Computed values

SiO2 in I-42d; DFT-HSE06; calculated least direct gap 7.11 eV [measured: SiO2 (P42/mnm): optical gap = 8.75 eV (single crystal, 290 K, optical absorption threshold)]
triclinic Al2CO5 in P-1, no. 2; HSE06+D3; calculated least direct gap 6.94 eV; density 2.96 g/cm³
monoclinic NiTi2N3 (nickel titanium nitride) in C2/m, no. 12; DFT-r2SCAN; calculated least direct gap 0.26 eV
monoclinic tungstia in P21/c, no. 14, non-spin-polarized; r2SCAN+rVV10; calculated least direct gap 2.25 eV [measured: WO3 (P21/c): smallest direct gap = 3.5 eV (direct optical gap, photoelectrochemical)]